Simulation summary

When HgS (F-43m) is measured, the volume is 25.05 Å³/atom (diffraction).
Q: What does Stillinger-Weber (force field) give for hexagonal HgS (No. 186)?
A: The volume is 25.1 Å³ per atom.

When SiO2 (P6422) is measured, the volume is 13.23 Å³/atom (diffraction).
Q: What does r2SCAN give for hexagonal SiO2 (No. 181)?
A: The volume is 13.7 Å³ per atom.

Q: What does PBE give for orthorhombic K2FCl (No. 28)?
A: The volume is 28.2 Å³ per atom.

Task: estimate the PBE result for orthorhombic MnPO4 (No. 63).
Answer: volume 11.2 Å³ per atom

Task: estimate the vdW-DF-cx result for CdMg3Zn2Se6 (P3m1).
Answer: volume 25.6 Å³ per atom

Q: What does PBEsol give for CaZnBiF (P4/nmm)?
A: The volume is 20.3 Å³ per atom.

Task: estimate the r2SCAN result for triclinic Al3InP2O10 (No. 1).
Answer: volume 10.3 Å³ per atom

Task: estimate the MEAM (force field) result for orthorhombic FeCo4 (No. 71).
Answer: volume 11.2 Å³ per atom

Task: estimate the PET-MAD-S 1.6 (machine-learned potential) result for PbCd2S3 (Imm2).
Answer: volume 28.3 Å³ per atom

When Ag (Fm-3m) is measured, the volume is 17.05 Å³/atom (293 K, diffraction).
Q: What does PBE give for Ag (Fm-3m)?
A: The volume is 17.8 Å³ per atom.

Task: estimate the PBE result for NiIr3 (Pm-3m).
Answer: volume 13.8 Å³ per atom

Q: What does SevenNet-l3i5 (machine-learned potential) give for NaLiTaNbO6 (C2)?
A: The volume is 13.5 Å³ per atom.

Measurements on BaSi6 (Cmcm) find a volume of 19.84 Å³/atom (293 K, diffraction).
Q: What does PW91 give for orthorhombic BaSi6 (No. 63)?
A: The volume is 20.5 Å³ per atom.

Q: What does MACE-MPA-0 (machine-learned potential) give for orthorhombic Y3SbP2 (No. 71)?
A: The volume is 25.1 Å³ per atom.

Experimentally, LiAg (Pm-3m) has a volume of 15.90 Å³/atom (diffraction).
Q: What does PET-OMat-S (machine-learned potential) give for CsCl-type LiAg (No. 221)?
A: The volume is 16.1 Å³ per atom.

Task: estimate the LDA result for cubic Si4GeC3 (No. 215).
Answer: volume 12.3 Å³ per atom

Task: estimate the PET-OMAD-S (machine-learned potential) result for orthorhombic Ga3Al2Sb5 (No. 44).
Answer: volume 28.8 Å³ per atom

Task: estimate the LDA result for cubic SnS2 (No. 227).
Answer: volume 22.3 Å³ per atom

Task: estimate the PET-MAD-S 1.6+D3(BJ) (machine-learned potential) result for WSSe (Cm).
Answer: volume 19.4 Å³ per atom

Q: What does PBE give for monoclinic BaNi2As2 (No. 12)?
A: The volume is 20.7 Å³ per atom.

Q: What does MACE-MPA-0 (machine-learned potential) give for LaYSb2 (R-3m)?
A: The volume is 32.5 Å³ per atom.

Task: estimate the PET-OMat-S (machine-learned potential) result for rhombohedral CaSiGe (No. 160).
Answer: volume 23.5 Å³ per atom

In the lab, TiFeO3 (R-3) shows a volume of 10.53 Å³/atom (diffraction).
Task: estimate the PET-OMat-S (machine-learned potential) result for ilmenite TiFeO3.
Answer: volume 10.9 Å³ per atom

Q: What does SevenNet-0 (machine-learned potential) give for monoclinic InGa2Sb3 (No. 8)?
A: The volume is 32.2 Å³ per atom.

Q: What does r2SCAN give for Mg2SnSiN4 (Pm)?
A: The volume is 12.3 Å³ per atom.

Task: estimate the r2SCAN result for cubic AuLiGa (No. 216).
Answer: volume 18.3 Å³ per atom

In the lab, GeO2 (P42/mnm) shows a volume of 9.22 Å³/atom (diffraction).
Task: estimate the MACE-MPA-0 (machine-learned potential) result for beta-quartz GeO2 (P6222).
Answer: volume 16.8 Å³ per atom

Q: What does PET-OMAD-S (machine-learned potential) give for rhombohedral Hg4CdSeTe4 (No. 160)?
A: The volume is 33.4 Å³ per atom.

Task: estimate the PBEsol result for hexagonal Zr6CoAlGa (No. 174).
Answer: volume 19.3 Å³ per atom

Q: What does PBEsol give for SrSnMoO6 (P312)?
A: The volume is 14.3 Å³ per atom.

Task: estimate the MACE-MPA-0 (machine-learned potential) result for ZrTi3N4 (P4/mmm).
Answer: volume 10.4 Å³ per atom

As measured, Mo (Im-3m) has a volume of 15.59 Å³/atom (diffraction).
Task: estimate the PET-MAD-S 1.6 (machine-learned potential) result for cubic Mo (No. 229).
Answer: volume 15.8 Å³ per atom